Simulation summary

Task: estimate the PET-OMAD-S (machine-learned potential) result for PbHgSTe (space group P4/mmm).
Answer: bulk modulus B 50 GPa

Q: What does GGA-PBE give for orthorhombic Y6MnCoSn intermetallic (space group Immm, orthorhombic)?
A: The net magnetic moment μ is 0.12 μB per atom.

Q: What does GGA-PBE give for Hf3SnO8 (space group P-4m2)?
A: The theoretical density is 9.465 g/cm³, the mean nearest-neighbour distance is 2.055 angstrom, the length of lattice vector a is 3.593 angstrom, the lattice parameter c is 10.63 angstrom and the average nearest-neighbor distance at the 4-coordinate Sn site is 2.068 angstrom.

Task: estimate the mBJ result for orthorhombic dipotassium monosulfide (space group Pnma, orthorhombic) (lattice fixed to that of Rb2S).
Answer: electron effective mass m* 0.48 m_e

Task: estimate the GGA-PBEsol result for YAlO3 (space group R-3) (at 4 GPa).
Answer: dilatation ΔV/V -2.132 %

Task: estimate the LDA result for VTa2NbC4 (space group Pmm2) (-2.25% uniaxial strain along [100]) (remark: doubtful: the average over energy may be far from the value at the Fermi level itself, and can even change the other way).
Answer: density of states N(E) averaged over approximately EF ± 0.2 eV 0.385 states/eV per atom

Task: estimate the GGA-PBE result for orthorhombic palladium nickel silicide PdNiSi2 (space group Pmn2_1, orthorhombic) (-4.5% [010] uniaxial strain).
Answer: distance from Ni to its farthest first-shell neighbor 2.851 angstrom and average transverse strain 1.591 %

When ZrIr (Pm-3m) is measured, the volume is 18.26 Å³/atom (diffraction).
Q: What does LAK give for ZrIr (space group Pm-3m)?
A: The cell volume per atom is 18.5 Å³ per atom.

Q: What does SevenNet-l3i5 (machine-learned potential) give for LiAlFe4Se8 (space group F-43m) (remark: without LO-TO splitting)?
A: The top zone-centre optical mode is 390 cm^-1.

Task: estimate the Tersoff (force field) result for trigonal Ge3Si5 (space group P3m1, trigonal).
Answer: cell volume per atom 21.0 Å³ per atom

Task: estimate the GFN1-xTB (tight binding) result for trigonal Cu2ClI (space group P3m1, trigonal).
Answer: wavenumber of the lowest-lying optical phonon at the Brillouin zone centre (negative if imaginary) 45.82 cm^-1

Task: estimate the PET-OMAD-S+D3(BJ) (machine-learned potential) result for trigonal MgZn5Se3Te3 (space group P3m1, trigonal).
Answer: ΔEf -0.48 eV atom⁻¹

Q: What does r²SCAN give for L12 Ni3Au?
A: The density of states N(E) averaged over approximately EF ± 0.2 eV is 1.378 states/eV per atom, the spin polarisation of the electronic states near the Fermi level is -79.25 % and the maximum local spin moment is 0.690 μB.

Task: estimate the AM05 result for cubic magnesium hafnium zirconium oxide Mg2HfZrO6 (space group Fm-3m, cubic) (remark: doubtful: it includes the strain energy of another functional's geometry).
Answer: ΔEf -2.51 eV atom⁻¹

Measurements on Si3N4 (P63/m) find a volume of 10.42 Å³/atom (diffraction).
Q: What does LDA give for willemite-II trisilicon tetranitride (space group I-43d, cubic)?
A: The cell volume per atom is 9.5 Å³ per atom.

Q: What does PW91 give for monoclinic zirconium titanium nitride Zr5TiN6 (space group C2/m, monoclinic)?
A: The density of states N(E) averaged over approximately EF ± 0.4 eV is 0.365 states/eV per atom.

Task: estimate the rev-vdW-DF2 result for WMoO4 (space group Cm) (remark: doubtful).
Answer: electron effective mass m* 0.64 m_e

Q: What does GGA-PBEsol give for orthorhombic iron cobalt nickel boride FeCo2NiB4 (space group Amm2, orthorhombic)?
A: The net magnetic moment μ is 0.04 μB per atom.

Task: estimate the PBEsol+D3(BJ) result for cubic potassium tin sulfide K4SnS4 (space group P-43m, cubic) (under biaxial strain of -1.5% in the (001) plane).
Answer: elastic strain energy 2.374 meV per atom and mean in-plane normal stress in the tension-positive convention -0.827 GPa

In experiments on NaNbO3 (Pbcm), the volume is 11.88 Å³/atom (diffraction).
Q: What does GGA-PBE give for tetragonal sodium metaniobate (space group P4/mbm, tetragonal)?
A: The cell volume per atom is 12.2 Å³ per atom.

Q: What does GGA-PBEsol give for monoclinic GeSiO4 (space group P2_1, monoclinic) (+1.5% [100] uniaxial strain)?
A: The cell volume per atom is 15.0 Å³ per atom.

Q: What does r2SCAN+rVV10 give for B2 MgSc (space group Pm-3m, cubic) (+1% [110] uniaxial strain)?
A: The density of states N(E) averaged over approximately EF ± 0.2 eV is 1.069 states/eV per atom, the mean carrier speed at the Fermi energy is 3.569 10⁵ m/s, the elastic strain energy is 0.554 meV per atom and the σ (uniaxial, tension positive) is 0.800 GPa.

Q: What does GGA-PBE give for cristobalite-type boron orthophosphate (-1.5% [110] uniaxial strain)?
A: The ε(0) is 4.9.

Q: What does PET-OMat-S (machine-learned potential) give for TaCoNiAl (space group P4mm)?
A: The ΔEf is -0.42 eV atom⁻¹.

Measurements on AlN (P63mc) find a volume of 10.43 Å³/atom (diffraction).
Q: What does GGA-PBEsol give for rock-salt aluminium nitride?
A: The cell volume per atom is 8.3 Å³ per atom.

Task: estimate the MACE-MPA-0 (machine-learned potential) result for trigonal gallium aluminum arsenide GaAl2As3 (space group P3m1, trigonal) (lattice fixed to that of GaAl2P3).
Answer: wavenumber of the lowest-lying optical phonon at the Brillouin zone centre (negative if imaginary) 51.12 cm^-1

Task: estimate the GGA-PBE result for trigonal magnesium zinc oxide MgZn3O4 (space group P3m1, trigonal) (under biaxial strain of -2.4% in the (0001) plane).
Answer: strain perpendicular to the (0001) plane 2.216 %

Q: What does GGA-PBE give for a 2D sheet of W2TeSe3 (remark: without LO-TO splitting)?
A: The top zone-centre optical mode is 287 cm^-1.

Task: estimate the SevenNet-0 (machine-learned potential) result for rhombohedral Sc2Al2C2Si (space group R3m, rhombohedral).
Answer: isotropic shear modulus μ (Hill approximation) 17.01 GPa, modulus of elasticity (Hill average) 48.52 GPa, c11 122.6 GPa, c12 112.0 GPa, c13 76.79 GPa and c33 226.8 GPa

Q: What does PET-OMAD-S (machine-learned potential) give for SrTaP2Cl (space group Ima2)?
A: The cell volume per atom is 22.7 Å³ per atom.

Task: estimate the GGA-PBE result for GeSc2S2Te2 (space group I-4m2).
Answer: cell volume per atom 24.9 Å³ per atom

Task: estimate the PET-MAD-S 1.6 (machine-learned potential) result for SnSi5C6 (space group P3m1) (-1.5% biaxial strain in the (10-10) plane).
Answer: cell volume per atom 11.0 Å³ per atom